DFT results

[r2SCAN+U] GdMnO4 (I41/amd): net magnetic moment = 0.00 μB/atom
[r2SCAN+rVV10, against HSE06's band edges] Sn3WO6 (C2/c), interstitial F: defect's donor level, below the conduction-band bottom = 1.37 eV, defect's acceptor level, above the valence-band top = 1.28 eV, defect's deepest level, from the nearer band edge = 1.28 eV
[r2SCAN with spin-orbit coupling] AgHg2InTe4 (I-42m): inversion energy by r2SCAN (negative if inverted) = -0.13 eV
[r²SCAN] Hf2Ge (I4/mcm): theoretical band gap = 0.00 eV; vs observed: band gap 0 eV (metallic, no gap)
[r²SCAN] Ta2W3 (I4/mmm): volume = 16.6 Å³/atom
[HSEsol] Cd2MgTe3 (Cc): theoretical least direct gap = 2.07 eV, theoretical band gap with spin-orbit coupling = 1.78 eV, density = 5.19 g/cm³, energy above competing phases = 2 meV/atom
[r²SCAN] ThNi2Sn2 (P4/nmm), (103) surface, no spin: work function = 4.17 eV
[r2SCAN+U] angelellite (Fe4O11As2) (P-1): magnetisation = 0.00 T, lead of parallel spins over the best other order = -143 meV per magnetic atom
[r²SCAN] Mg5SeS4(110) (I4/mmm): surface energy = 0.44 J/m2
[DD-r2SCANH with spin-orbit coupling] perovskite barium stannate: theoretical band gap = 3.56 eV; vs observed: band gap 3.2 eV (perovskite)
[r²SCAN] ZnTm3N(001) (Pnma): surface energy = 1.51 J/m2
[r²SCAN] La3Ge5(133) (Fdd2): surface energy = 0.79 J/m2
[r²SCAN] GaTa4Si (P4/nbm): density = 13.87 g/cm³, energy above competing phases = 23 meV/atom, cohesive energy = 7.01 eV/atom, states at Fermi level = 0.50 per eV per atom
[r²SCAN] Cu2CdSiTeS3 (Cm): density = 4.85 g/cm³, energy above competing phases = 59 meV/atom, cohesive energy = 3.58 eV/atom
[r²SCAN] CoGa7Si8O28 (P1), (10-1) surface: surface energy = 1.38 J/m2
[PBEsol] MgSc2O (R-3m): net magnetic moment = 0.00 μB/atom